Hf4ZrN5 (R-3m) by PET-OMat-S (machine-learned potential) => formation energy from the elements -1.81 eV per atom
PZT 50/50 (Pb2ZrTiO6) (P4/mmm) by DFT (LDA) => formation energy from the elements -2.71 eV per atom
RuCoGa2 (P4/mmm) by PET-OMat-S (machine-learned potential) => formation energy from the elements -0.26 eV per atom
MnP-type platinum monogermanide (Pnma) by DFT-PBEsol => formation energy from the elements -0.51 eV per atom [experiment: formation enthalpy -90.79 kJ/mol (direct synthesis calorimetry)]
Cs2Sn2Cl3Br3 (P-4m2) by DFT-PBE => formation energy from the elements -1.41 eV per atom
WReO6 (Pmma) by DFT-PBE (remark: doubtful: it includes the strain energy of another functional's geometry) => formation energy from the elements -1.92 eV per atom
ZrGe (Pnma) by PET-MAD-S 1.6 (machine-learned potential) => formation energy from the elements -0.88 eV per atom
AuScZn2 (Fm-3m) by revPBE => formation energy from the elements -0.44 eV per atom
PbSiBi2 (R3m) by DFT (LDA) => formation energy from the elements 0.28 eV per atom
Co3Pt3Fe2 (R3m) by DFT-PBE => formation energy from the elements 0.01 eV per atom
Li6MnO4 (P63mc) by DFT-PBEsol => formation energy from the elements -1.66 eV per atom
HfTaC (R3m) by RPBE => formation energy from the elements -0.61 eV per atom